{"formula": "Mg2RbSe2Br", "sg": "Imm2, #44", "xc": "r2SCANh", "computed band gap [eV]": 3.83}
{"formula": "Mn2MgAs2", "sg": "P-3m1, #164", "xc": "r2SCAN+rVV10", "energy of formation [eV/atom]": -0.54}
{"formula": "FeNaO2", "sg": "Cc, #9", "xc": "r2SCAN+U", "largest atomic moment [μB]": 3.70, "magnetisation [T]": 0.00, "lead of parallel spins over the best other order [meV per magnetic atom]": -273, "observed": "FeNaO2 (R-3m): saturation moment per atom = 1.25 μB (in a saturating field, pulsed-field magnetization to 25 T); FeNaO2 (β, Pna21): ordered moment = 4.2 μB (for Fe, 290 K)"}
{"formula": "MgH10SO8", "sg": "P1, #1", "xc": "a learned potential, on a structure that the potential relaxed and DFT didn't", "volume by a learned potential, on a structure that it relaxed and DFT didn't [Å³ per atom]": 8.27, "energy above rivals by a learned potential, on a structure that it relaxed and DFT didn't [meV per atom]": 36}
{"formula": "Mg3Mn2Zn3", "sg": "Pn-3m", "xc": "r2SCAN", "energy of formation [eV/atom]": -0.03}
{"formula": "LiNaRb2Te2", "sg": "P-4m2, #115", "xc": "HSE06, on r2SCAN+rVV10's cells", "slope of the HSE06 band gap with pressure [meV per GPa]": 173, "HSE06 gap's slope with the logarithm of the volume [eV]": -3.40}
{"formula": "CdMgLi2", "sg": "F-43m, #216", "xc": "r2SCAN", "density [g/cm³]": 3.25, "energy above competing phases [meV/atom]": -7, "cohesive energy [eV/atom]": 1.67, "states at Fermi level [per eV per atom]": 0.35}
{"formula": "NbCu2LiS4", "sg": "I-4, #82", "xc": "r2SCAN", "density [g/cm³]": 3.79, "energy above competing phases [meV/atom]": 51, "cohesive energy [eV/atom]": 4.33}
{"formula": "ReNa2Cl6", "sg": "R-3, #148", "xc": "r2SCAN+rVV10", "density [g/cm³]": 3.42, "cohesive energy [eV/atom]": 3.49}
{"formula": "La3Li3Sb4", "sg": "I-43d, #220", "xc": "r2SCAN", "density [g/cm³]": 6.02, "energy above competing phases [meV/atom]": 190, "cohesive energy [eV/atom]": 3.72}
{"formula": "PdCl2", "sg": "R-3m, #166", "xc": "HSE06", "computed least direct gap [eV]": 2.50}
{"formula": "LaMnFeS4", "sg": "P4/nbm", "xc": "r2SCAN", "largest atomic moment [μB]": 3.91, "magnetisation [T]": 0.00, "lead of parallel spins over the best other order [meV per magnetic atom]": -331}
{"formula": "GdRb3I6", "sg": "R3, #146", "xc": "PBE", "net moment [μB/atom]": 0.70}
{"formula": "ThAsN", "sg": "I4/mmm, #139", "case": "spin polarization neglected", "xc": "r2SCAN+rVV10", "energy of formation [eV/atom]": -1.53}
{"formula": "LuTmO3", "sg": "R32, #155", "xc": "PBEsol", "remark": "4f moments left out", "net moment [μB/atom]": 0.00}
{"formula": "CaCoO2", "sg": "I-42d", "xc": "r2SCAN+U", "largest atomic moment [μB]": 2.48, "magnetisation [T]": 0.00, "lead of parallel spins over the best other order [meV per magnetic atom]": -7.3}
{"formula": "Ba4Cd3O4S3", "sg": "R3m", "xc": "r2SCAN", "volume [Å³/atom]": 24.2}
{"formula": "SiP2", "sg": "R-3m, #166", "xc": "r2SCAN+rVV10", "density [g/cm³]": 2.93, "cohesive energy [eV/atom]": 3.98, "states at Fermi level [per eV per atom]": 0.232}
{"formula": "Cs2CuInCl6", "sg": "Cmcm", "xc": "HSE06", "computed least direct gap [eV]": 0.56}
{"formula": "VKTe2", "sg": "P21/m, #11", "xc": "PBE", "largest atomic moment [μB]": 2.00, "magnetisation [T]": 0.20, "lead of parallel spins over the best other order [meV per magnetic atom]": 0.0}
{"formula": "Cu3NaCs2F12", "sg": "C2, #5", "xc": "r2SCAN", "computed band gap [eV]": 1.01}
{"formula": "Ni2PbF6", "sg": "R32, #155", "xc": "r2SCAN", "net moment [μB/atom]": 0.00}
{"formula": "HfSeS", "sg": "Pnma", "xc": "PBE", "volume [Å³/atom]": 24.5}
{"formula": "NbPb2LiO5", "sg": "P4mm, #99", "case": "wavelength: 1064", "xc": "crystal optics for second-harmonic generation (r2SCAN's bands, shifted to HSE06's gap)", "birefringence at 1064 nm": 0.025}